DFT results

HSE03 run on Bi4ZnMgO12 (Pm, No. 6), (001) plane strained biaxially by -1.6% finished: theoretical bandgap energy = 0.74 eV
PBE+U run on Ga3Co2Eu (Cmcm, No. 63) finished: largest local spin magnetic moment μ_spin = 6.740 μ_B
r2SCAN meta-GGA run on ordered Hf0.5Zr0.5O2 (R-3m, No. 166), under an applied pressure of 1.5 GPa finished: wavenumber of the lowest-lying optical phonon at the Brillouin zone centre (negative if imaginary) = 109.2 cm^-1
r2SCAN meta-GGA run on ordered MgSe0.25Te0.75 (P-6m2, No. 187), using the Mn4SeTe3 cell parameters finished: theoretical bandgap energy = 0.80 eV
DFT (PBE) run on tungsten mononitride (I4/mmm, No. 139), (001) plane strained biaxially by -1.2% finished: density of electronic states g(E) within roughly 0.2 eV on either side of the Fermi level = 0.351 states/eV per atom, average in-plane stress (tensile positive) = -8.736 GPa
DFT (PBEsol) run on ZnSr2N2 (I4/mmm, No. 139) finished: V/N = 18.5 Å³ per atom [experimental value: volume 19.24 Å³/atom (diffraction)]
DFT (PBE) run on Al2Ga3InP6 (P-4m2, No. 115) (remark: doubtful: it includes the strain energy of another functional's geometry) finished: formation energy from the elements = -0.47 eV/atom
DFT (PBEsol) run on Al5Zn2Cu3 (Cm, No. 8), -1.2% [001] uniaxial strain finished: density of electronic states g(E) within roughly 0.2 eV on either side of the Fermi level = 0.250 states/eV per atom, elastic strain energy = 0.440 meV atom⁻¹, uniaxial tensile stress (negative in compression) = -0.801 GPa
r2SCAN meta-GGA run on anatase HfO2 (I41/amd), -0.5% biaxial strain in the (001) plane finished: elastic strain energy = 0.762 meV atom⁻¹, average in-plane stress (tensile positive) = -1.626 GPa
DFT (PBE) run on Zr2HfSiO8 (Pmm2, No. 25), using the HfZr2TiO8 cell parameters finished: average distance from each atom to its closest neighbor = 2.013 Å, average distance from the Si site to its 4 nearest neighbors = 1.952 Å
DFT (PBE) run on AlAgCo (P3m1, No. 156) finished: density of electronic states g(E) within roughly 0.2 eV on either side of the Fermi level = 0.738 states/eV per atom, mean Fermi speed = 3.230 10⁵ m/s, degree of spin polarisation around E_F = -43.59 %, largest local spin magnetic moment μ_spin = 1.047 μ_B
PBE+D3(BJ) run on SnTiS4 (P-3m1, No. 164), (0001) plane strained biaxially by -0.8% finished: V/N = 20.2 Å³ per atom
SCAN run on Ta2ZnSi (Pmmm), on the lattice of Ta2ZnGe finished: density of electronic states g(E) within roughly 0.2 eV on either side of the Fermi level = 0.423 states/eV per atom
GFN1-xTB (tight binding) run on 2H-Si0.5Ge0.5, uniaxially strained by -2.25% along [1-100], zero transverse strain finished: wavenumber of the lowest-lying optical phonon at the Brillouin zone centre (negative if imaginary) = 59.60 cm^-1
PBE+D3(BJ) run on TaSTe (R3m, No. 160), using the MoSTe cell parameters finished: wavenumber of the lowest-lying optical phonon at the Brillouin zone centre (negative if imaginary) = 122.1 cm^-1
GW (G0W0 from PBE) run on lead metastannate (Amm2, No. 38) finished: theoretical min. direct gap = 3.151 eV [experimental value: PbSnO3 (Fd-3m): band gap 2.8 eV (powder, UV-vis diffuse reflectance)]
PET-OMat-S (machine-learned potential) run on Cu3Au-type Cu3Pd, (001) plane strained biaxially by -2% finished: V/N = 12.6 Å³ per atom [experimental value: unstrained Cu3Pd (Pm-3m): volume 12.56 Å³/atom (diffraction)]
DFT (PBE) run on Ag3CuAl8 (C222), +1.6% biaxial strain in the (001) plane (remark: doubtful) finished: elastic strain energy = 3.805 meV atom⁻¹
PET-MAD-S 1.6+D3(BJ) (machine-learned potential) run on MoWSSe3 (Pmn2_1, No. 31) finished: V/N = 20.1 Å³ per atom
PET-OMAD-S (machine-learned potential) run on AlNb6As (Pm-3, No. 200) finished: longitudinal wave speed c_L in a polycrystal = 5.382 km/s, polycrystalline shear wave velocity = 2.809 km/s, elastic-constant Debye temperature T_D = 365.4 K
DFT (PBE) run on HfBaGe2Cl (Cc, No. 9), -1.2% [100] uniaxial strain finished: density of electronic states g(E) within roughly 0.2 eV on either side of the Fermi level = 0.418 states/eV per atom, elastic strain energy = 0.703 meV atom⁻¹, uniaxial tensile stress (negative in compression) = -0.567 GPa
WC run on ordered Mg0.5Zn0.5O (Pmn2_1, No. 31) finished: theoretical min. direct gap = 1.909 eV [experimental value: Mg0.5Zn0.5O (alloy, P63mc): band gap 4.5 eV (film)]
r²SCAN+D3(BJ) run on Rb2AgSbCl6 (Fm-3m), -1.2% biaxial strain in the (111) plane finished: average electron effective mass = 0.36 m0
PET-MAD-S 1.6 (machine-learned potential) run on platinum silicide (P6_3mc, No. 186) (remark: doubtful: it relaxed to a cell whose proportions differ from the given one's by over 8%) finished: V/N = 19.6 Å³ per atom [experimental value: PtSi (Pnma): volume 14.95 Å³/atom (diffraction)]